First-principles data

At the rev-vdW-DF2 level, ordered In₀.₅Al₀.₅Sb [R3m] (under biaxial strain of -1% in the (0001) plane) shows a volume of 33 Å³/atom.

According to DFT-r2SCAN, Cd₅Se₃Te₃Zn [P3m1] has an electron effective mass of 0.10 m_e.

According to DFT-r2SCAN, Mn2C [Pnnm] has a volume of 11 Å³/atom.

According to DFT-r2SCAN, AgCuNi₄ [Amm2] has a magnetic moment of 0.4 μB/atom.

At the DFT-PBEsol level, Cd₇Se₆Te [C2/m] shows a formation energy of -0.4 eV/atom.

According to r2SCAN+D3(BJ), pentaerythritol (C₅H₁₂O₄) (at 4 gigapascals) has a calculated smallest direct gap of 6.018 eV.

According to MS0, Sn5S2Se2Te [R3m] (at 0.5 GPa) (remark: doubtful: the cell may not be fully relaxed) has a volume of 27 Å³/atom.

At the DFT-PBEsol level, CoCuMnV [Pmmm] (remark: doubtful) shows an elastic Debye temperature of 524.4 K.

According to PET-OMat-S (machine-learned potential), Al₃In₄P₆Sb [R3m] (at the lattice parameters of In₄Ga₃P₆Sb) has a bulk modulus of 61 GPa.

According to MACE-MPA-0 (machine-learned potential), In₅ZnZr₄ [P4/mmm] (remark: doubtful: it relaxed to a cell whose proportions differ from the given one's by over 8%) has a volume of 22 Å³/atom.

As measured, unstrained Ge2N2O (Cmc21) has a volume of 13.68 Å³/atom (diffraction). At the r2SCAN+rVV10 level, Ge₂N₂O [Imm2] (under biaxial strain of +1% in the (100) plane) shows a volume of 14 Å³/atom.

At the DFT-PBEsol level, Ta4SnC2S [P-6m2] shows a calculated band gap of 0.0 eV.

At the PET-MAD-S 1.6 (machine-learned potential) level, ordered Mg₂Sc₃Hf₀.₅Zr₀.₅ [I4/mmm] (under biaxial strain of +2% in the (001) plane) shows a volume of 24 Å³/atom.

According to DFT-HSE06, orthorhombic perovskite BaO₃Ti (remark: doubtful) has a hole mass (harmonic mean over directions) of 1.374 m_e.

At the DFT (LDA) level, Br [I4/mmm] (remark: doubtful) shows an energy relative to the Cmce structure of 100.5 meV/atom.

At the HISS level, urea (CH₄N₂O) shows an electron effective mass of 0.80 m_e.

At the DFT-PBEsol level, AsBeP [Pna2₁] shows a volume of 18 Å³/atom.

At the DFT-r2SCAN level, BaFeLaO₆Sn [Pc] (ferromagnetic configuration) shows a lattice constant a of 5.720 Å, a lattice constant b of 5.744 Å, a lattice constant c of 9.869 Å, a density of 6.863 g/cm³, a mean distance to the nearest neighbour of 2.137 Å and a β of the conventional cell of 125.3 °.

According to MACE-MPA-0 (machine-learned potential), L21 AlCo₂Ta (under biaxial strain of -2% in the (110) plane) has a volume of 13 Å³/atom.

At the DFT-HSE06 level, AgIn5 [P4/mmm] shows a density of states within about 0.2 eV of the Fermi level of 0.381 states/eV per atom.

At the LDA (VWN) level, cubic Laves phase Pt₂Pu shows a density of states within about 0.2 eV of the Fermi level of 2.703 states/eV per atom, a spin polarisation near the Fermi level of 86.97 % and a largest spin moment on one atom of 4.878 μB.

At the AM05 level, Co₃Fe₃Ni₂ [Immm] shows a magnetic moment of 1.8 μB/atom.

At the vdW-DF3-opt1 level, Mg₅Se₄Te₂Zn [P3m1] shows a calculated smallest direct gap of 0.712 eV.

According to DFT-PBEsol, Fe5Co2Ni [Cmm2] (-1% uniaxial strain along [100]) has a magnetic moment of 2.0 μB/atom.